Relaxed structures from a DFT study of Pd on Mg's site in MgAl2O4 (Fd-3m)

They can include metastable forms and reference structures, such as a clean host or a free molecule. Learned potentials proposed many of the starting structures, and made any amorphous part.

A periodic cell (Al52Mg25O104Pd, atomic moments summing to 1.9 μB), relaxed in r2SCAN:
182
Lattice="12.1271 4.0424 0 4.0424 0 12.1271 0 -12.1271 4.0424" pbc="T T T"
Mg 9.089 1.009 1.007
O 1.91 -2.139 1.912
O 9.987 -2.123 1.902
O 4.172 0.111 1.919
O 12.235 0.099 1.913
Al 2.02 -4.05 2.025
Al 8.079 -2.017 2.017
Al 6.071 -0.003 2.025
Al 12.123 2 2.023
O 3.93 -4.159 2.132
O 6.172 -1.911 2.13
O 7.976 -0.111 2.133
O 10.203 2.122 2.135
Mg 7.066 -5.045 3.019
Mg 3.022 -0.995 3.021
Mg 11.111 -1.018 3.031
O 11.889 -5.925 3.808
O 6.171 -8.199 3.931
O 3.931 -5.96 3.933
O 2.128 -4.163 3.933
O 10.188 -4.135 3.909
O 7.972 -1.912 3.93
O 6.179 -0.112 3.936
O 12.013 2.123 3.941
Al 8.075 -8.091 4.037
Al 2.023 -6.077 4.043
Al 10.05 -6.058 4.002
Al 4.039 -4.044 4.041
Al 12.107 -4.035 4.022
Al 6.06 -2.021 4.039
Al 8.087 -0.004 4.044
Al 10.105 2.018 4.045
O 9.973 -7.974 4.143
O 8.168 -6.174 4.146
O 5.95 -3.932 4.149
O 4.146 -2.13 4.146
O 4.159 -10.217 4.168
O 1.907 -8.002 4.16
O 12.238 -2.139 4.151
O 1.916 0.11 4.17
O 9.998 0.105 4.154
O 8.197 1.908 4.159
Pd 1.012 -11.032 5.054
Mg 5.066 -7.068 5.051
Mg 9.089 -3.027 5.051
Mg 5.077 0.997 5.079
Mg 13.14 1.004 5.053
O 9.99 -6.173 5.936
O 12.246 -3.959 5.945
O 5.951 -2.132 5.95
O 5.98 -10.216 5.958
O 8.183 -7.972 5.952
O 1.915 -6.18 5.955
O 4.15 -3.935 5.95
O 8.199 0.105 5.956
O 10 1.905 5.957
Al 4.099 -10.098 6.102
Al 2.046 -8.076 6.085
Al 10.082 -8.086 6.058
Al 8.081 -6.06 6.061
Al 6.063 -4.041 6.061
Al 4.038 -2.026 6.058
Al 12.13 -2.033 6.063
Al 2.021 -0.009 6.069
Al 10.112 -0.006 6.063
Al 8.091 2.019 6.069
O 3.967 -8.172 6.196
O 11.971 -8.242 6.212
O 6.175 -5.947 6.176
O 7.974 -4.149 6.169
O 2.128 -1.918 6.174
O 10.222 -1.919 6.17
O 3.933 -0.118 6.174
O 12.023 -0.119 6.171
O 2.263 -9.959 6.3
Mg 7.08 -9.091 7.09
Mg 3.037 -5.056 7.077
Mg 11.117 -5.069 7.071
Mg 7.078 -1.018 7.07
O 3.991 -9.975 8.033
O 2.154 -8.175 8.005
O 10.207 -8.196 7.981
O 7.98 -5.949 7.972
O 6.177 -4.147 7.973
O 3.934 -1.918 7.969
O 12.022 -1.917 7.971
O 10.222 -0.116 7.971
Al 2.06 -10.099 8.138
Al 4.065 -8.07 8.106
Al 12.129 -8.086 8.105
Al 6.071 -6.055 8.09
Al 8.089 -4.041 8.079
Al 10.111 -2.026 8.08
Al 4.042 -0.009 8.076
Al 12.132 -0.003 8.082
Al 14.152 2.018 8.086
O 5.972 -7.96 8.207
O 4.164 -6.161 8.204
O 12.251 -6.175 8.197
O 10 -3.937 8.188
O 8.201 -2.132 8.189
O 5.957 0.109 8.184
O 14.043 0.109 8.195
O 12.239 1.909 8.194
Mg 9.09 -7.072 9.097
Mg 5.053 -3.033 9.092
Mg 13.139 -3.024 9.105
Mg 9.103 1.006 9.09
O 4.165 -7.96 10.012
O 12.234 -7.974 10.005
O 5.963 -6.164 10.003
O 14.039 -6.176 10.019
O 8.197 -3.933 9.99
O 10.001 -2.133 9.989
O 4.147 0.108 9.976
O 12.24 0.11 9.993
O 14.043 1.916 9.998
Al 6.073 -8.079 10.113
Al 4.048 -6.054 10.111
Al 12.124 -6.061 10.106
Al 10.105 -4.044 10.1
Al 8.09 -2.023 10.101
Al 6.062 -0.002 10.084
Al 14.152 0.007 10.107
Al 12.129 2.021 10.105
O 6.186 -9.993 10.223
O 7.983 -8.195 10.222
O 10.212 -5.953 10.211
O 12.014 -4.151 10.212
O 3.936 -4.146 10.22
O 6.179 -1.919 10.207
O 14.261 -1.901 10.215
O 7.984 -0.111 10.21
O 10.215 2.126 10.214
Mg 3.033 -9.08 11.116
Mg 11.114 -9.1 11.119
Mg 7.083 -5.049 11.118
Mg 11.116 -1.008 11.108
Mg 15.17 3.048 11.128
O 7.98 -9.999 12.022
O 6.178 -8.195 12.021
O 14.257 -8.202 12.013
O 3.93 -5.948 12.018
O 12.006 -5.95 12.009
O 10.208 -4.152 12.012
O 7.986 -1.921 12.013
O 6.218 -0.158 11.977
O 14.257 -0.104 12.017
O 12.014 2.128 12.013
Al 6.068 -10.105 12.126
Al 8.087 -8.088 12.131
Al 10.101 -6.064 12.124
Al 4.041 -4.043 12.128
Al 12.119 -4.037 12.12
Al 6.067 -2.043 12.127
Al 14.143 -2.013 12.121
Al 8.107 -0.003 12.133
Al 10.109 2.02 12.126
O 4.153 -10.219 12.213
O 9.996 -7.977 12.238
O 8.193 -6.177 12.24
O 5.954 -3.942 12.241
O 14.028 -3.919 12.221
O 4.154 -2.137 12.24
O 12.23 -2.123 12.23
O 10.006 0.11 12.237
Mg 5.055 -7.069 13.128
Mg 13.113 -7.089 13.111
Mg 9.096 -3.036 13.143
O 5.941 -10.218 14.036
O 8.193 -7.981 14.04
O 9.992 -6.177 14.037
O 12.222 -3.921 14.026
Al 4.005 -10.103 14.095
Al 10.103 -8.09 14.148
Al 14.129 -4.032 14.127
O 3.914 -8.178 14.229
Al 8.084 -6.07 14.15
O 14.203 -5.936 14.199
O 12.01 -8.198 14.253
O 6.173 -5.962 14.262
Mg 7.076 -9.112 15.16

A periodic cell (Al52Mg25O104Pd, charge +2, atomic moments summing to 1.9 μB), relaxed in r2SCAN:
182
Lattice="12.1271 4.0424 0 4.0424 0 12.1271 0 -12.1271 4.0424" pbc="T T T"
Mg 9.105 1.019 1.006
O 1.905 -2.108 1.903
O 10.014 -2.144 1.922
O 4.171 0.111 1.909
O 12.24 0.108 1.908
Al 2.026 -4.049 2.025
Al 8.097 -2.023 2.028
Al 6.098 -0.01 2.025
Al 12.133 1.979 2.015
O 3.924 -4.149 2.13
O 6.185 -1.91 2.129
O 7.999 -0.109 2.132
O 10.241 2.167 2.118
Mg 7.051 -5.043 3.023
Mg 3.039 -1.003 3.04
Mg 11.117 -1.005 3.03
O 6.163 -8.198 3.934
O 3.921 -5.955 3.934
O 11.952 -6.024 3.866
O 10.24 -4.177 3.942
O 2.125 -4.143 3.928
O 7.987 -1.91 3.933
O 6.188 -0.106 3.928
O 12.031 2.167 3.908
Al 8.061 -8.087 4.036
Al 10.016 -6.071 4.033
Al 2.028 -6.045 4.038
Al 4.044 -4.034 4.042
Al 12.124 -3.976 4.039
Al 6.069 -2.019 4.043
Al 8.1 0.003 4.04
Al 10.11 2.032 4.044
O 4.153 -2.124 4.147
O 10.017 0.128 4.145
O 8.214 1.921 4.142
O 4.158 -10.217 4.167
O 1.899 -8.011 4.168
O 9.982 -7.967 4.155
O 8.162 -6.168 4.152
O 5.95 -3.927 4.152
O 12.241 -2.122 4.157
O 1.904 0.116 4.166
Pd 1.014 -11.025 5.051
Mg 5.05 -7.069 5.051
Mg 9.095 -3.034 5.055
Mg 5.067 0.999 5.057
Mg 13.138 1.022 5.052
O 9.989 -6.165 5.942
O 12.251 -3.967 5.942
O 4.147 -3.926 5.949
O 5.953 -2.125 5.949
O 8.21 0.12 5.944
O 10.011 1.925 5.946
O 5.987 -10.218 5.955
O 8.173 -7.962 5.953
O 1.91 -6.163 5.952
Al 4.134 -10.118 6.075
Al 10.038 -8.065 6.064
Al 2.027 -8.017 6.07
Al 8.057 -6.047 6.072
Al 6.056 -4.032 6.064
Al 4.042 -2.022 6.057
Al 12.121 -2.002 6.073
Al 10.114 0.009 6.062
Al 14.147 4.033 6.087
O 2.199 -10.064 6.241
O 3.913 -8.219 6.165
O 11.994 -8.144 6.196
O 6.159 -5.946 6.176
O 7.97 -4.146 6.176
O 2.127 -1.907 6.176
O 10.222 -1.913 6.168
O 3.928 -0.109 6.166
O 12.022 -0.103 6.171
Mg 7.081 -9.09 7.087
Mg 3.034 -5.033 7.076
Mg 11.096 -5.045 7.094
Mg 7.087 -1.008 7.051
O 3.934 -10 7.977
O 2.121 -8.219 7.956
O 10.225 -8.173 7.964
O 7.97 -5.946 7.976
O 6.167 -4.144 7.978
O 3.935 -1.909 7.97
O 12.019 -1.915 7.97
O 10.22 -0.108 7.97
Al 4.049 -8.08 8.09
Al 6.056 -6.054 8.084
Al 8.074 -4.032 8.091
Al 10.103 -2.012 8.088
Al 4.043 -0.012 8.061
Al 12.131 0.006 8.088
Al 14.149 2.018 8.089
Al 2.029 -10.114 8.175
Al 12.124 -8.065 8.153
O 5.945 -7.972 8.184
O 4.139 -6.179 8.186
O 12.246 -6.166 8.202
O 9.986 -3.92 8.204
O 8.187 -2.116 8.202
O 5.961 0.116 8.168
O 14.04 0.112 8.198
O 12.239 1.914 8.198
Mg 9.09 -7.06 9.102
Mg 5.051 -3.022 9.097
Mg 13.137 -3.028 9.098
Mg 9.105 1.017 9.087
O 4.146 -7.977 9.985
O 12.232 -7.964 10.019
O 5.945 -6.175 9.988
O 14.034 -6.173 10.026
O 8.182 -3.914 10.007
O 9.99 -2.117 10.006
Al 6.069 0.015 10.035
O 4.161 0.112 9.981
O 12.242 0.111 9.997
O 14.042 1.913 9.999
Al 8.096 -10.097 10.099
Al 6.066 -8.081 10.098
Al 4.039 -6.062 10.103
Al 12.114 -6.048 10.132
Al 10.1 -4.03 10.116
Al 8.088 -2.011 10.104
Al 14.149 0.002 10.106
Al 12.131 2.022 10.102
O 6.182 -9.991 10.199
O 7.976 -8.189 10.21
O 10.212 -5.941 10.218
O 3.937 -4.149 10.218
O 12.018 -4.144 10.222
O 6.164 -1.878 10.238
O 14.26 -1.913 10.218
O 7.968 -0.092 10.226
O 10.216 2.132 10.218
Mg 3.033 -9.082 11.116
Mg 11.112 -9.094 11.135
Mg 7.07 -5.062 11.11
Mg 11.14 -1.016 11.118
Mg 15.152 3.039 11.108
O 7.979 -9.993 12.011
O 6.17 -8.197 12.009
O 14.262 -8.194 12.025
O 3.936 -5.961 12.019
O 12.01 -5.944 12.028
O 10.211 -4.141 12.023
O 7.954 -1.88 12.03
O 6.199 -0.064 11.994
O 14.266 -0.109 12.023
O 12.024 2.138 12.018
Al 6.077 -10.097 12.097
Al 8.086 -8.079 12.121
Al 10.096 -6.055 12.133
Al 4.039 -4.055 12.119
Al 12.125 -4.037 12.135
Al 6.061 -2.067 12.13
Al 14.155 -2.022 12.13
Al 8.157 0.012 12.127
Al 10.128 2.026 12.118
O 4.158 -10.218 12.206
O 9.992 -7.967 12.238
O 8.187 -6.17 12.236
O 5.952 -3.938 12.239
O 14.047 -3.937 12.247
O 4.161 -2.11 12.243
O 12.251 -2.134 12.248
O 10.023 0.114 12.237
Mg 5.059 -7.08 13.135
Mg 13.124 -7.081 13.13
Mg 9.091 -3.024 13.144
O 5.945 -10.214 14.031
O 8.19 -7.973 14.034
O 9.986 -6.172 14.04
Al 4.037 -10.118 14.059
Al 10.1 -8.081 14.143
Al 8.083 -6.064 14.145
Al 14.144 -4.043 14.142
O 12.246 -3.936 14.05
O 3.945 -8.221 14.28
O 12.012 -8.191 14.262
O 6.166 -5.959 14.266
O 14.26 -5.958 14.256
Mg 7.09 -9.097 15.146

A periodic cell (Al52Mg25O104Pd, charge -2), relaxed in r2SCAN:
182
Lattice="12.1271 4.0424 0 4.0424 0 12.1271 0 -12.1271 4.0424" pbc="T T T"
Mg 9.06 1.016 0.999
O 1.897 -2.133 1.902
O 9.977 -2.132 1.925
O 4.158 0.093 1.915
O 12.235 0.109 1.906
Al 2.028 -4.016 2.004
Al 8.088 -2.034 2.031
Al 6.049 -0.008 2.015
Al 12.107 2.011 2.025
O 3.938 -4.13 2.116
O 6.184 -1.927 2.135
O 7.968 -0.124 2.133
O 10.165 2.074 2.166
Mg 7.063 -5.067 3.04
Mg 2.984 -0.978 3.001
Mg 11.115 -1.004 3.018
O 0.658 -9.62 3.559
O 6.123 -8.2 3.935
O 3.969 -5.877 3.933
O 2.145 -4.099 3.927
O 7.99 -1.934 3.943
O 6.183 -0.121 3.934
O 10.326 -4.221 3.97
Al 4.054 -4 4.021
Al 12.242 -3.949 4.002
Al 6.066 -2.016 4.04
Al 8.091 -0.018 4.044
O 11.999 2.094 3.962
O 4.132 -10.222 4.148
Al 8.004 -8.105 4.067
Al 10.133 -6.169 4.147
Al 2.067 -5.973 4.083
O 5.957 -3.913 4.146
O 4.146 -2.102 4.136
Al 10.103 1.994 4.055
O 9.831 -8.085 4.202
O 2.068 -7.771 4.218
O 8.171 -6.185 4.165
O 12.265 -2.064 4.155
O 1.891 0.101 4.171
O 9.994 0.086 4.163
O 8.186 1.889 4.154
Pd 12.399 -6.914 4.894
Mg 5.013 -7.065 5.044
Mg 9.142 -3.078 5.045
Mg 5.054 0.99 5.053
Mg 13.137 1.015 5.074
O 4.147 -3.905 5.946
O 12.288 -3.862 5.945
O 5.946 -2.126 5.941
O 8.2 0.096 5.949
O 5.929 -10.234 5.957
O 8.089 -8.004 5.986
O 1.924 -6.076 6.004
O 10 1.895 5.958
Al 8.102 2.029 6.039
Al 4.003 -10.112 6.067
Al 2.056 -8.06 6.084
Al 10.023 -8.133 6.111
O 9.838 -6.223 6.064
Al 8.014 -6.087 6.079
Al 6.054 -4.028 6.062
Al 4.029 -2.01 6.055
Al 12.158 -1.994 6.078
Al 10.105 -0.01 6.073
O 2.183 -9.927 6.227
O 3.972 -8.162 6.223
O 6.132 -5.936 6.176
O 7.957 -4.152 6.162
O 2.118 -1.904 6.191
O 10.233 -1.916 6.17
O 3.918 -0.114 6.162
O 12.013 -0.092 6.197
O 11.905 -8.296 6.277
Mg 11.199 -5.143 6.934
Mg 7.016 -9.128 7.11
Mg 3.049 -5 7.114
Mg 7.111 -1.057 7.053
O 3.95 -9.991 8.013
O 2.144 -8.163 8.017
O 10.163 -8.238 8.03
O 7.923 -5.947 7.995
O 6.165 -4.134 7.969
O 3.923 -1.915 7.963
O 12.025 -1.891 7.992
O 10.213 -0.118 7.981
Al 2.011 -10.105 8.057
Al 4.04 -8.082 8.104
Al 12.102 -8.098 8.103
Al 6.04 -6.041 8.1
Al 8.108 -4.06 8.065
Al 10.13 -2.052 8.075
Al 4.063 -0.005 8.063
Al 12.121 0.016 8.104
O 5.964 0.061 8.1
Al 14.147 2.05 8.117
O 5.947 -7.951 8.216
O 12.222 -6.185 8.222
O 4.147 -6.147 8.219
O 10.041 -3.978 8.154
O 8.23 -2.166 8.177
O 14.034 0.143 8.227
O 12.231 1.928 8.217
Mg 9.085 -7.048 9.089
Mg 5.04 -3.022 9.091
Mg 13.128 -3.025 9.108
Mg 9.076 1.02 9.082
O 4.203 0.118 9.928
O 4.154 -7.952 10.011
O 12.226 -7.985 10.016
O 14.035 -6.175 10.001
O 5.944 -6.146 10.013
O 8.228 -3.957 9.975
O 10.028 -2.168 9.983
O 12.233 0.129 10.015
O 14.047 1.963 10.037
Al 6.07 -8.065 10.104
Al 14.138 -8.079 10.109
Al 12.134 -6.075 10.113
Al 4.029 -6.045 10.114
Al 10.131 -4.068 10.083
Al 8.107 -2.043 10.098
Al 6.104 -0.018 10.074
Al 14.143 0.037 10.132
Al 12.117 2.045 10.128
O 6.189 -9.99 10.17
O 7.977 -8.179 10.202
O 10.223 -5.969 10.233
O 12.029 -4.167 10.231
O 3.918 -4.135 10.214
O 6.204 -1.95 10.172
O 14.242 -1.896 10.228
O 8.027 -0.161 10.172
O 10.192 2.128 10.208
Mg 3.029 -9.084 11.105
Mg 11.098 -9.097 11.13
Mg 7.088 -5.031 11.114
Mg 11.107 -1.016 11.115
Mg 15.226 3.176 11.199
O 6.232 -0.16 11.936
Al 6.108 -10.148 12.043
O 8.01 -9.998 11.951
O 6.181 -8.194 11.985
O 14.261 -8.178 12.023
O 12.025 -5.971 12.042
O 3.923 -5.925 12.009
O 10.228 -4.169 12.024
O 8 -1.949 11.997
O 14.242 -0.108 12.031
O 11.947 2.107 12.022
Al 8.067 -8.093 12.137
Al 10.103 -6.074 12.14
Al 12.133 -4.06 12.14
Al 4.036 -4.021 12.124
Al 6.059 -1.986 12.11
Al 14.144 -2.023 12.137
Al 8.05 -0.009 12.12
O 4.179 -10.213 12.175
O 9.972 -7.979 12.248
O 8.186 -6.172 12.241
O 5.949 -3.922 12.223
O 14.024 -3.943 12.237
O 4.139 -2.142 12.235
O 12.226 -2.143 12.247
O 9.979 0.092 12.235
Mg 5.102 -7.015 13.086
Mg 9.11 -3.034 13.129
Mg 13.165 -7.071 13.193
O 6.107 -10.282 13.839
O 9.975 -6.182 14.047
Al 4.155 -10.066 14.058
O 3.902 -8.058 14.126
O 8.136 -7.993 14.058
O 12.262 -3.961 14.063
Al 10.05 -8.101 14.16
Al 8.068 -6.07 14.159
Al 14.191 -4.061 14.164
O 11.977 -8.184 14.267
O 14.366 -5.994 14.328
O 6.182 -5.908 14.258
Mg 6.837 -9.194 15.257
Al 10.053 -10.121 16.163

A periodic cell (Al52Mg25O104Pd, charge -1, atomic moments summing to 1 μB), relaxed in r2SCAN:
182
Lattice="12.1271 4.0424 0 4.0424 0 12.1271 0 -12.1271 4.0424" pbc="T T T"
Mg 9.078 1.001 1.005
O 1.912 -2.165 1.916
O 9.967 -2.105 1.892
O 4.154 0.114 1.908
O 12.237 0.08 1.912
Al 2.031 -4.048 2.014
Al 8.066 -2.01 2.011
Al 6.047 0.007 2.018
O 3.942 -4.158 2.128
O 6.161 -1.906 2.127
O 7.956 -0.106 2.133
Al 12.121 1.962 2.059
O 10.182 2.085 2.155
Mg 7.076 -5.047 3.024
Mg 2.992 -0.982 3.003
Mg 11.091 -1.008 3.029
O 11.97 -5.778 3.759
O 6.178 -8.192 3.932
O 3.942 -5.947 3.933
O 2.14 -4.155 3.932
O 10.179 -4.103 3.902
O 7.957 -1.91 3.928
O 6.161 -0.109 3.934
Al 6.054 -10.104 4.044
Al 8.092 -8.083 4.042
Al 2.03 -6.053 4.045
Al 10.108 -6.036 4.015
Al 4.042 -4.035 4.034
Al 12.118 -3.977 3.999
Al 6.048 -2.014 4.035
Al 8.067 -0.005 4.049
O 11.984 2.051 4.007
O 1.91 -7.936 4.144
O 8.194 -6.17 4.143
O 5.951 -3.927 4.145
O 4.138 -2.122 4.142
O 12.236 -2.094 4.147
Al 10.09 1.998 4.062
O 4.157 -10.21 4.15
O 10 -7.967 4.155
O 1.91 0.1 4.188
O 9.97 0.089 4.168
O 8.176 1.9 4.166
Mg 5.059 -7.07 5.048
Pd 0.738 -11.097 5.067
Mg 9.084 -3.015 5.054
Mg 5.053 1.011 5.063
Mg 13.155 0.982 5.08
O 9.994 -6.181 5.942
O 4.152 -3.931 5.949
O 12.232 -3.899 5.937
O 5.949 -2.133 5.948
O 5.95 -10.21 5.955
O 8.194 -7.981 5.953
O 1.912 -6.155 5.956
O 8.178 0.101 5.964
O 9.975 1.895 5.975
Al 4.026 -10.097 6.068
Al 2.02 -8.079 6.069
Al 10.108 -8.111 6.086
Al 8.093 -6.067 6.054
Al 6.065 -4.044 6.056
Al 4.037 -2.02 6.057
Al 12.129 -2.015 6.067
Al 2.026 0 6.073
Al 10.095 -0.007 6.074
Al 8.075 2.018 6.069
O 3.953 -8.162 6.187
O 6.18 -5.952 6.165
O 7.976 -4.155 6.162
O 2.133 -1.916 6.184
O 10.215 -1.909 6.175
O 3.936 -0.113 6.178
O 12.013 -0.113 6.189
O 2.189 -9.916 6.252
O 11.971 -8.366 6.343
Mg 11.169 -5.093 7.033
Mg 7.072 -9.098 7.08
Mg 3.036 -5.051 7.08
Mg 7.069 -1.024 7.083
O 3.954 -9.979 8.005
O 2.138 -8.161 8.008
O 10.18 -8.225 8.017
O 7.979 -5.957 7.964
O 6.181 -4.155 7.961
O 3.936 -1.914 7.97
O 12.018 -1.907 7.98
O 10.215 -0.114 7.981
Al 2.02 -10.101 8.089
Al 4.043 -8.077 8.088
Al 12.118 -8.129 8.144
Al 6.07 -6.06 8.08
Al 8.101 -4.052 8.069
Al 10.113 -2.036 8.078
Al 4.046 0.001 8.081
Al 12.125 0.002 8.091
Al 14.155 2.027 8.094
O 5.964 -7.964 8.2
O 4.164 -6.159 8.198
O 12.231 -6.194 8.225
O 10.018 -3.955 8.171
O 8.208 -2.149 8.177
O 5.953 0.112 8.182
O 14.04 0.117 8.199
O 12.24 1.914 8.203
Mg 9.085 -7.071 9.102
Mg 5.053 -3.043 9.079
Mg 13.128 -3.022 9.107
Mg 9.099 1.018 9.09
O 4.16 -7.956 10.001
O 12.234 -7.986 10.029
O 5.962 -6.161 9.996
O 14.036 -6.173 10.011
O 8.207 -3.949 9.975
O 10.004 -2.147 9.979
O 4.147 0.129 9.967
O 12.239 0.118 9.999
O 14.05 1.927 10.007
Al 6.067 -8.075 10.106
Al 4.043 -6.052 10.101
Al 12.126 -6.068 10.111
Al 10.109 -4.054 10.089
Al 8.088 -2.03 10.093
Al 6.065 -0.002 10.102
Al 14.152 0.014 10.108
Al 12.134 2.03 10.112
O 6.173 -9.989 10.217
O 7.974 -8.193 10.222
O 10.212 -5.962 10.221
O 12.011 -4.156 10.214
O 3.932 -4.145 10.209
O 6.185 -1.943 10.177
O 14.254 -1.896 10.209
O 8 -0.125 10.181
O 10.219 2.133 10.214
Mg 3.023 -9.071 11.106
Mg 11.103 -9.111 11.125
Mg 7.088 -5.045 11.113
Mg 11.096 -1.003 11.102
Mg 15.204 3.063 11.143
O 6.235 -0.187 11.934
O 7.973 -9.994 12.016
O 6.175 -8.186 12.011
O 14.261 -8.195 12.017
O 12.008 -5.951 12.017
O 3.924 -5.939 12.001
O 10.208 -4.158 12.009
O 8 -1.941 11.996
O 14.253 -0.103 12.012
O 12.014 2.134 12.017
Al 6.065 -10.103 12.119
Al 8.079 -8.088 12.135
Al 10.103 -6.066 12.128
Al 4.043 -4.039 12.121
Al 12.112 -4.033 12.117
Al 6.066 -2.02 12.118
Al 14.134 -2.007 12.114
Al 8.068 -0.003 12.117
O 4.149 -10.204 12.203
O 9.991 -7.979 12.244
O 8.193 -6.177 12.242
O 5.956 -3.943 12.231
O 14.014 -3.91 12.211
O 4.149 -2.155 12.25
O 12.216 -2.117 12.222
O 9.992 0.115 12.233
Mg 13.129 -7.078 13.125
Mg 5.067 -7.038 13.108
Mg 9.098 -3.036 13.135
O 5.95 -10.203 14.002
O 9.995 -6.178 14.04
O 12.215 -3.915 14.021
Al 4.033 -10.06 14.086
O 8.184 -7.984 14.051
Al 14.131 -4.016 14.123
O 3.897 -8.11 14.179
Al 10.099 -8.089 14.155
Al 8.086 -6.07 14.155
O 14.223 -5.922 14.211
O 12.017 -8.191 14.258
O 6.183 -5.948 14.256
Mg 7.032 -9.12 15.186

A periodic cell (Al52Mg25O104Pd, charge +1, atomic moments summing to 2.8 μB), relaxed in r2SCAN:
182
Lattice="12.1271 4.0424 0 4.0424 0 12.1271 0 -12.1271 4.0424" pbc="T T T"
Mg 9.093 1.005 1.005
O 1.907 -2.128 1.905
O 9.998 -2.136 1.913
O 4.15 0.114 1.906
O 12.237 0.095 1.91
Al 2.026 -4.051 2.024
Al 8.086 -2.022 2.024
Al 6.075 -0.005 2.026
Al 12.123 1.971 2.025
O 3.93 -4.155 2.131
O 6.174 -1.909 2.13
O 7.979 -0.11 2.131
O 10.216 2.131 2.13
Mg 7.063 -5.048 3.027
Mg 3.035 -1.014 3.035
Mg 11.106 -1.011 3.033
O 6.17 -8.198 3.933
O 3.93 -5.951 3.933
O 11.981 -5.916 3.896
O 2.13 -4.15 3.929
O 10.215 -4.151 3.934
O 7.974 -1.91 3.933
O 6.175 -0.108 3.93
O 12.019 2.13 3.932
Al 8.075 -8.088 4.037
Al 2.026 -6.054 4.04
Al 10.058 -6.057 4.038
Al 4.045 -4.038 4.043
Al 12.122 -3.993 4.039
Al 6.063 -2.021 4.043
Al 8.087 -0.001 4.042
Al 10.103 2.017 4.048
O 1.906 0.114 4.149
O 4.149 -10.222 4.157
O 1.906 -7.977 4.159
O 9.999 -7.968 4.157
O 8.181 -6.173 4.152
O 5.953 -3.931 4.153
O 4.152 -2.129 4.15
O 12.238 -2.118 4.154
O 9.999 0.113 4.154
O 8.199 1.912 4.151
Mg 5.056 -7.068 5.048
Pd 1.012 -11.119 5.053
Mg 9.089 -3.025 5.058
Mg 5.059 1.006 5.056
Mg 13.143 1.007 5.06
O 9.998 -6.177 5.949
O 5.967 -10.217 5.953
O 8.181 -7.974 5.952
O 1.912 -6.16 5.955
O 4.151 -3.93 5.953
O 12.241 -3.934 5.95
O 5.954 -2.129 5.953
O 8.198 0.113 5.951
O 9.998 1.914 5.953
Al 4.091 -10.102 6.067
Al 10.056 -8.089 6.069
Al 2.025 -8.036 6.07
Al 8.073 -6.057 6.069
Al 6.061 -4.039 6.064
Al 4.044 -2.022 6.06
Al 12.122 -2.01 6.071
Al 2.024 -0.005 6.073
Al 10.108 0.002 6.067
O 2.169 -9.958 6.212
O 3.933 -8.195 6.172
O 11.978 -8.233 6.213
O 6.171 -5.952 6.173
O 7.975 -4.153 6.172
O 2.131 -1.908 6.176
O 10.218 -1.911 6.173
O 3.929 -0.108 6.172
O 12.019 -0.107 6.176
Mg 7.075 -9.096 7.085
Mg 3.037 -5.042 7.08
Mg 11.111 -5.048 7.08
Mg 7.082 -1.014 7.063
O 3.933 -9.997 7.975
O 2.13 -8.195 7.976
O 10.214 -8.194 7.976
O 7.975 -5.955 7.973
O 6.174 -4.151 7.974
O 3.934 -1.908 7.973
O 12.018 -1.911 7.974
O 10.216 -0.111 7.976
Al 2.025 -10.102 8.134
Al 4.047 -8.08 8.088
Al 12.121 -8.09 8.135
Al 6.061 -6.061 8.084
Al 8.084 -4.042 8.084
Al 10.106 -2.021 8.085
Al 4.04 -0.005 8.076
Al 12.128 0.003 8.088
Al 14.148 2.019 8.089
O 5.951 -7.974 8.192
O 4.15 -6.175 8.193
O 12.241 -6.178 8.193
O 9.994 -3.931 8.197
O 8.194 -2.129 8.197
O 5.955 0.111 8.181
O 14.039 0.111 8.196
O 12.238 1.913 8.197
Mg 9.089 -7.07 9.101
Mg 5.049 -3.036 9.089
Mg 13.134 -3.026 9.101
Mg 9.102 1.015 9.09
O 4.151 -7.977 9.992
O 12.236 -7.976 10.01
O 5.95 -6.177 9.993
O 14.037 -6.175 10.01
O 8.193 -3.931 9.996
O 9.995 -2.131 9.998
O 4.159 0.115 9.999
O 12.238 0.111 9.998
O 14.041 1.912 9.999
Al 8.086 -10.104 10.105
Al 6.064 -8.086 10.104
Al 4.04 -6.065 10.105
Al 12.121 -6.059 10.117
Al 10.105 -4.043 10.107
Al 8.09 -2.026 10.101
Al 6.07 -0.005 10.056
Al 14.149 0.001 10.106
Al 12.132 2.021 10.105
O 6.174 -9.996 10.212
O 7.974 -8.194 10.217
O 10.217 -5.955 10.216
O 3.935 -4.153 10.218
O 12.018 -4.154 10.216
O 6.173 -1.912 10.215
O 14.258 -1.91 10.217
O 7.977 -0.109 10.215
O 10.219 2.13 10.219
Mg 3.032 -9.085 11.117
Mg 11.111 -9.101 11.128
Mg 7.078 -5.065 11.109
Mg 11.128 -1.018 11.112
Mg 15.157 3.029 11.114
O 7.974 -9.998 12.017
O 6.171 -8.197 12.016
O 14.261 -8.194 12.02
O 3.932 -5.957 12.016
O 12.015 -5.954 12.019
O 10.215 -4.154 12.017
O 7.976 -1.913 12.018
O 6.213 -0.149 11.978
O 14.261 -0.111 12.019
O 12.02 2.134 12.018
Al 6.07 -10.101 12.116
Al 8.085 -8.085 12.128
Al 10.103 -6.065 12.13
Al 4.038 -4.053 12.122
Al 12.124 -4.044 12.129
Al 6.069 -2.072 12.121
Al 14.149 -2.023 12.127
Al 8.136 -0.006 12.122
Al 10.115 2.024 12.122
O 4.154 -10.217 12.225
O 9.995 -7.975 12.238
O 8.193 -6.175 12.238
O 5.955 -3.948 12.236
O 14.038 -3.935 12.241
O 4.158 -2.128 12.241
O 12.24 -2.135 12.241
O 10.012 0.109 12.237
Mg 5.058 -7.07 13.132
Mg 13.13 -7.079 13.134
Mg 9.1 -3.039 13.142
O 5.95 -10.221 14.041
O 8.192 -7.978 14.039
O 9.994 -6.175 14.04
O 12.239 -3.934 14.041
Al 4.038 -10.102 14.101
Al 10.101 -8.085 14.146
Al 8.086 -6.068 14.148
Al 14.144 -4.04 14.145
O 3.935 -8.194 14.259
O 12.015 -8.194 14.262
O 6.172 -5.955 14.262
O 14.258 -5.956 14.258
Mg 7.077 -9.092 15.157
